K3Ag(SCN)4 (P21/c): theory against experiment

### Volume
| source | value | notes |
|---|---|---|
| expt. | 21.78 Å³/atom | 293 K, diffraction |
| r2SCAN | 21.91 Å³/atom | calculated |